epsilon-GaTe (P-6m2), sheet, 1 layer; PBE+D3(BJ); calculated minimum direct band gap: 1.947 eV; vs experiment: GaTe (P63/mmc): smallest direct gap = 1.45 eV (film, optical transmission)
WMoSeTe3 (Pm), sheet, 1 layer; PBE0@PBE; calculated minimum direct band gap: 2.293 eV
SiSn (P63mc); HSE06@PBE; calculated minimum direct band gap: 0.626 eV
monoclinic Ge$_4$Si(100) slab (C2/m, monoclinic), H-capped slab of thickness 5.7 Å; HSEsol (remark: doubtful: the cell's symmetry or starting geometry may have kept it from a lower structure); calculated minimum direct band gap: 2.442 eV; vs experiment: Si0.2Ge0.8 (hexagonal (lonsdaleite, 2H) random alloy, P63/mmc): band gap = 0.57 eV (nanostructure, 4 K, photoluminescence)
ZnSe, (10-10) film, about 14 Å thick; HSE06@PBE; calculated minimum direct band gap: 2.658 eV
SnGeSSe (Pmc21), (110) surface, 14.6 Å film; HSE06@PBE; calculated minimum direct band gap: 1.584 eV
CsI3 (Pnma), (001) surface, 15.7 Å film; PBE+D3(BJ); calculated minimum direct band gap: 1.951 eV; vs experiment: bulk CsI3 (Pnma): band gap = 1.79 eV (single crystal)
GaP, (110) film, thickness ≈ 10 Å, Sb substituted for the outermost P; DFT-r2SCAN; calculated minimum direct band gap: 0.775 eV
zinc-blende GaN(110) slab, 4.8 Å thick; PBE0@PBE; calculated minimum direct band gap: 3.493 eV; vs experiment: bulk GaN (zincblende, F-43m): band gap = 3.23 eV (298 K)
diamond-cubic Ge(001) slab (Fd$\bar{3}$m, cubic), H-capped slab of thickness 5.7 Å; DFT-r2SCAN; calculated minimum direct band gap: 2.349 eV
orthorhombic KNaTe(001) slab (Pnma, orthorhombic), 14.1 Å thick; DFT-PBEsol; calculated minimum direct band gap: 1.797 eV
tetragonal NaLaO$_2$(001) slab (I4$_1$/amd, tetragonal), 5.7 Å thick; DFT-PBEsol; calculated minimum direct band gap: 2.110 eV
trigonal Ga$_3$PAsSb(11$\bar{2}$0) slab (P3m1, trigonal), 8.1 Å thick; DFT-PBEsol; calculated minimum direct band gap: 1.205 eV
trigonal In$_2$SeS (P3m1, trigonal), sheet, 4-layer slab; HSE06@PBE; calculated minimum direct band gap: 1.490 eV
Sb2Te3 (Pnma); PBE0@PBE; calculated minimum direct band gap: 1.373 eV
CsGaS$_2$-mC16; SCAN; calculated minimum direct band gap: 3.473 eV
orthorhombic CdZnF$_4$(100) slab (Cmmm, orthorhombic), 13.9 Å thick; PBE0@PBE; calculated minimum direct band gap: 5.387 eV
stishovite (SiO2) (P42/mnm), (100) surface, 4.2 Å film; RPBE; calculated minimum direct band gap: 4.494 eV; vs experiment: bulk SiO2 (P42/mnm): optical gap = 8.75 eV (single crystal, 290 K, optical absorption threshold)
In2PBr (Pmn21), sheet, 1 layer; PBEsol+D3; calculated minimum direct band gap: 0.898 eV
orthorhombic HfTiS$_4$ (Cmmm, orthorhombic); DFT-HSE06; calculated minimum direct band gap: 0.738 eV
monoclinic SnPtS$_4$ (P2/m, monoclinic), sheet, 1-layer; PBE0@PBE; calculated minimum direct band gap: 3.234 eV
hexagonal K$_2$Be$_2$AsP (P$\bar{6}$m2, hexagonal); HSE06@PBE; calculated minimum direct band gap: 1.819 eV
Cs2InAlBr4Cl2 (I4/mmm); GLLB-SC; calculated minimum direct band gap: 4.019 eV
rhombohedral BiI$_3$, sheet, 1-layer; DFT (LDA); calculated minimum direct band gap: 2.530 eV; vs experiment: bulk BiI3 (R-3): smallest direct gap = 1.96 eV (single crystal, spectroscopic ellipsometry)